Simulation summary

Within PBEsol, a (11-20)-oriented surface of Sn2GeSi [P3m1, #156] (8.4 Å film, hydrogen-capped) is found to have a computed band gap of 0.9 eV.
ellisite (Tl3AsS3) was studied in HSE06@PBE, where its computed band gap equals 1.8 eV.
Within PBE, the (11-20) surface of B2AsSb [R3m] (7.1 Å film) is found to have a computed band gap of 0.3 eV.
Within HSE06@PBE, a (010)-oriented surface of GaIn2P2As [Imm2, #44] (18.3 Å film) is found to have a computed band gap of 1.6 eV.
Within HSE06@PBE, a sheet of Al4In2TeSe3S2 is found to have a computed band gap of 2.8 eV.
A (11-20)-cut slab of aluminum nitride (about 8 Å thick) was studied in PBE0@PBE, where its computed band gap equals 4.6 eV.
Within HSE06@PBE, a (11-20)-oriented surface of hexagonal zinc telluride [P63mc, #186] (8.6 Å film) is found to have a computed band gap of 3.0 eV. In experiments on ZnTe (P63mc), the optical gap is 3.13 eV (nanostructure, 1.5 nm, (11-20) face, UV-Vis absorption).
Within PBE, SnZnMgGeO6 [R3, #146] is found to have a computed band gap of 2.4 eV.
BiSb3Se2Te4 [Cm, #8] was studied in PBE0@PBE (remark: doubtful: the step to a band edge, which was taken from another method's bands, may not hold here), where its computed band gap equals 0.3 eV.
Within LDA, a (110)-oriented surface of PdAgLi2 [Fm-3m, #225] (6.3 Å film) is found to have a computed band gap of 0.0 eV.
TeSe2 [P1, #1] was studied in PBEsol0, where its computed band gap equals 0.9 eV.
SnHfGeSiO8 [C2, #5] was studied in RPBE, where its computed band gap equals 2.9 eV.
Within LDA, K2ClBr [R-3m, #166] is found to have a computed band gap of 4.5 eV.
The (001) surface of LiAg [I41/amd] (7.5 Å film) was studied in PBEsol+D3, where its computed band gap equals 0.0 eV.
Within PBE+D4, GaInPAs [R3m, #160] is found to have a computed band gap of 0.0 eV.
Within r2SCAN, Li4H8O4IBr2Cl [Pm] is found to have a computed band gap of 4.9 eV.